DFT results

[HSEsol] Al2AgLiS4 (space group I-4, tetragonal), phosphorus-for-sulfur substitution, 1 out of 16: computed largest energy gap near the Fermi level = 2.044 eV, computed energy gap between occupied and unoccupied states = 1.279 eV, total spin moment per cell = 1 μB, largest single-site spin moment (m_max) = 0.383 μB
[HISS] delafossite copper gallium oxide (space group R-3m, rhombohedral): computed largest energy gap near the Fermi level = 3.360 eV, computed energy gap between occupied and unoccupied states = 3.360 eV [expt.: band gap 2.55 eV (powder, optical absorption)]
[r²SCAN] MgCd4S2Se3 (space group Cm), P substituting for S (next to 4 Cd), 1 in 6: computed largest energy gap near the Fermi level = 1.308 eV, computed energy gap between occupied and unoccupied states = 0.000 eV
[SCAN] Ca3Li4Si2N6 (space group C2/m, monoclinic), phosphorus-for-nitrogen substitution (4-fold site), 1 out of 12: computed largest energy gap near the Fermi level = 2.527 eV, computed energy gap between occupied and unoccupied states = 2.527 eV
[HSE] zinc-blende GaSb (space group F-43m): computed largest energy gap near the Fermi level = 0.880 eV, computed energy gap between occupied and unoccupied states = 0.880 eV [expt.: band gap 0.72 eV (zinc blende, 300 K, optical absorption)]
[HSE] AgCsSiAs2 (space group C2/m, monoclinic), neutral silver-site vacancy, 30 atoms/cell: computed largest energy gap near the Fermi level = 0.857 eV, computed energy gap between occupied and unoccupied states = 0.050 eV, largest single-site spin moment (m_max) = 0.168 μB
[r²SCAN] NbMnLaBaO6 (space group P1, triclinic) (remark: not the ground state): computed largest energy gap near the Fermi level = 1.391 eV, computed energy gap between occupied and unoccupied states = 1.391 eV
[HSE] Rb4FrH5 (space group Immm, orthorhombic): computed largest energy gap near the Fermi level = 3.516 eV, computed energy gap between occupied and unoccupied states = 3.516 eV
[AM05] Mg2BaAs2 (space group I4/mmm, tetragonal): computed largest energy gap near the Fermi level = 0.514 eV, computed energy gap between occupied and unoccupied states = 0.514 eV
[TASK] geikielite (magnesium titanate) (space group R-3, rhombohedral), palladium-for-titanium substitution, 1 out of 8: computed largest energy gap near the Fermi level = 2.826 eV, computed energy gap between occupied and unoccupied states = 2.826 eV [expt.: undoped MgTiO3 (geikielite, R-3): band gap 3.7 eV]
[GW (G0W0@r2SCAN)] beta-gallium(II) sulfide: computed largest energy gap near the Fermi level = 2.616 eV, computed energy gap between occupied and unoccupied states = 2.616 eV [expt.: band gap 2.5 eV]
[r2SCAN+rVV10] Mo2STe3 (space group P3m1, trigonal), neutral tellurium-site vacancy (site 3 of 3), 24 atoms/cell: computed largest energy gap near the Fermi level = 0.238 eV, computed energy gap between occupied and unoccupied states = 0.238 eV
[HSE] CoC14N2H18O5 (space group Pm), P substituting for O (site 1 of 5), 1 in 5 (remark: doubtful): computed largest energy gap near the Fermi level = 1.978 eV
[r2SCAN+rVV10] Ge2Bi2S2Te3 (space group R3m, rhombohedral), neutral tellurium-site vacancy (next to 3 Ge), 36 atoms/cell: computed largest energy gap near the Fermi level = 0.409 eV, computed energy gap between occupied and unoccupied states = 0.016 eV
[DD-r2SCANH] Ga3BP4 (space group P-4m2, tetragonal): computed largest energy gap near the Fermi level = 1.428 eV, computed energy gap between occupied and unoccupied states = 1.428 eV
[GGA-PBEsol] rhodium trifluoride (RhF3) (space group Fd-3m, cubic), bromine-for-fluorine substitution, 1 out of 24: computed largest energy gap near the Fermi level = 0.828 eV, computed energy gap between occupied and unoccupied states = 0.828 eV